{"formula": "BaSi", "sg": "Cmcm", "case": "(001) surface, 10.4 Å film", "xc": "PBE", "mean NN distance [Å]": 2.901, "height difference between the highest and lowest nuclei in the film [Å]": 8.982, "smallest interatomic separation [Å]": 2.393}
{"formula": "As4TeSe5", "case": "nanosheet", "xc": "RPBE+D3", "remark": "doubtful: it includes the strain energy of another functional's geometry", "mixing enthalpy ΔH_mix with respect to As2Se3 and As2Te3 in the same 2D structure [meV per atom]": 4.698}
{"formula": "In2Al2Se3Te3", "sg": "Pm", "case": "sheet, 1 layer", "xc": "PBE+D4", "remark": "doubtful: it includes the strain energy of another functional's geometry", "E_f [eV/atom]": -0.45}
{"formula": "beta-germanium nitride", "sg": "P6_3/m", "case": "Va_{N}^{×} center (site 2 of 2), Ge-rich limit, 28-atom supercell", "xc": "SevenNet-0 (machine-learned potential)", "formation enthalpy [eV]": 1.93}
{"formula": "HfSSe", "sg": "C2/m", "case": "sheet, 1 layer", "xc": "optB88-vdW", "directional harmonic mean hole mass ⟨1/m_h*⟩⁻¹ [m0]": 0.210}
{"formula": "SnS2 (tin disulfide)", "sg": "I-42d", "case": "(1 1 0) face, t_film = 8.7 Å", "observed": "SnS2 (P-3m1): electron affinity = 4.16 eV (single crystal, 300 K, slight surface contamination, possible band bending, XPS and IPES)", "xc": "PBE", "E_vac − E_CBM [eV]": 5.02}
{"formula": "GeSi15", "sg": "Amm2", "case": "P substituting for Si (site 10 of 11), 1 in 30", "xc": "PET-OMAD-S (machine-learned potential)", "substitution energy [eV]": 0.15}
{"formula": "NaAg3Sb4Se7S", "sg": "R3m", "xc": "PET-OMat-S (machine-learned potential)", "E_f [eV/atom]": -0.28}
{"formula": "HfTe2", "sg": "P-3m1", "case": "sheet, 2 layers", "xc": "PBE+D3(BJ)", "average DOS within approximately ±0.2 eV of the Fermi level [states/eV per atom]": 0.272}
{"formula": "VO2 (vanadium dioxide)", "case": "thin (100)-oriented layer, ≈9 Å thick, O → S substitution at the outermost O sites", "xc": "PBE", "net spin moment [Bohr magnetons per atom]": 0.33}
{"formula": "AlIn2GaO6", "sg": "P-6m2", "case": "neutral In vacancy, 40-atom cell, from the pure elements", "xc": "PBE", "formation enthalpy [eV]": 8.38}
{"formula": "SnGeSiN4", "sg": "Pm", "xc": "r2SCAN", "remark": "doubtful: it includes the strain energy of another functional's geometry", "E_f [eV/atom]": -0.27}
{"formula": "WMoS2Te2", "sg": "P-6m2", "case": "Va_{W}^{×} center, biaxial ε_∥ = -1.6%, (0001) plane in the ordered lattice's basis, cell size 24 atoms", "xc": "rVV10", "calculated gap between the highest occupied and lowest unoccupied levels [eV]": 0.000}
{"formula": "rhombohedral antimony selenide", "sg": "R-3m", "case": "nanosheet, layer count 2", "observed": "Sb2Se3 (Pnma): electron affinity = 4.15 eV", "xc": "HSE06", "E_vac − E_CBM [eV]": 4.84}
{"formula": "In4Al3GaN8", "sg": "Pm", "xc": "PBEsol", "calculated bandgap [eV]": 0.69}
{"formula": "Sc3AlN4", "sg": "C2/m", "case": "(010) surface, 6.2 Å film", "xc": "r2SCAN", "remark": "doubtful: the cells may differ in a second way, such as a distortion that only some of them made, so their differences needn't come from the stated change", "mean NN distance [Å]": 1.980}
{"formula": "rhombohedral LaAlO3", "sg": "R-3c", "observed": "static permittivity = 23.4 (perovskite, at microwave frequency)", "xc": "PBEsol", "static dielectric constant κ": 26.7}
{"formula": "TiP-type zirconium monoarsenide", "case": "(11-20) face, t_film = 5.7 Å", "xc": "PBEsol", "average DOS within approximately ±0.2 eV of the Fermi level [states/eV per atom]": 0.502}
{"formula": "HfSTe", "sg": "P3m1", "case": "As substituting for S, 1 in 9", "xc": "r²SCAN+D3(BJ)", "a [Å]": 3.772, "unit-cell edge length c [Å]": 6.418, "⟨d_NN⟩ (dopant site, 3-fold coordination) [Å]": 2.598, "relative change in volume per atom [%]": -0.041}
{"formula": "Mg2BeCd2Te5", "sg": "Cm", "case": "Sb_{Te} center (site 3 of 5), 1 in every 15 substituted", "xc": "r2SCAN", "a [Å]": 7.712, "unit-cell edge length b [Å]": 4.455, "unit-cell edge length c [Å]": 18.84, "⟨d_NN⟩ (dopant site, 4-fold coordination) [Å]": 2.750, "relative change in volume per atom [%]": -0.140}
{"formula": "BiSb3Te6", "sg": "Cm", "case": "sheet, 2 layers", "xc": "PBE+D3", "E_vac − E_VBM [eV]": 4.74}
{"formula": "Al6P4SbAs", "sg": "Cm", "case": "(0 1 0) face, t_film = 17.9 Å", "xc": "PBEsol", "γ_surf [J/m^2]": 0.97}
{"formula": "InGaAlP3", "sg": "Cm", "case": "(0 1 0) face, t_film = 5.9 Å", "xc": "PBEsol", "E_vac − E_CBM [eV]": 4.96}
{"formula": "CuTaS3", "sg": "Pnma", "case": "(001) surface, 11.7 Å film", "observed": "bulk CuTaS3 (Pnma): band gap = 1.24 eV (photoluminescence)", "xc": "AM05", "calculated bandgap [eV]": 0.35}